Simulation summary

* Bi4Pt3Th3 (#220), start: r²SCAN: G₀W₀@r2SCAN G0W0-corrected r2SCAN minimum direct band gap 1.02 eV, energy of the minimum direct gap above Eg in r²SCAN-based G₀W₀ 0.03 eV
* alpha-FeSO4 (Cmcm): DFT (r2SCAN) ρ 3.65 g/cm³, energy of cohesion 4.63 eV/atom; vs experimental value: density = 3.65 g/cm³ (α, CrVO4 type, powder, X-ray density)
* Mg3Bi6Te2Br8 (#2): r2SCAN+rVV10 net magnetic moment μ 0.00 μ_B/atom
* GdBeSi (P-6m2): DFT (r2SCAN) G 82.4 GPa, elastic modulus 191 GPa
* CdTl2Te2 (#72): r2SCAN+rVV10 ρ 7.36 g/cm³, energy of cohesion 2.57 eV/atom
* VLaON2 (#28): r2SCAN+D4 ρ 6.36 g/cm³, E_compound − E_competing phases 29 meV/atom
* Tl2TeBr2Cl4 (#87): r2SCAN+rVV10 net magnetic moment μ 0.00 μ_B/atom
* ScP (F-43m): hybrid DFT (HSE06) enthalpy of formation -1.13 eV/atom; vs experimental value: ScP (Fm-3m): formation enthalpy = -343 kJ/mol, or -1.78 eV/atom (298 K, Knudsen effusion at 1767-2209 K)
* TlHg2K (#194): DFT (r2SCAN) enthalpy of formation -0.19 eV/atom
* MnNi3Cl8 (#166): r2SCAN+U ρ 3.25 g/cm³, E_compound − E_competing phases 9 meV/atom
* Zr2NiC2 (I4/mmm): DFT (r2SCAN) net magnetic moment μ 0.00 μ_B/atom
* PbSiF6 (P312): DFT-PBE net magnetic moment μ 0.00 μ_B/atom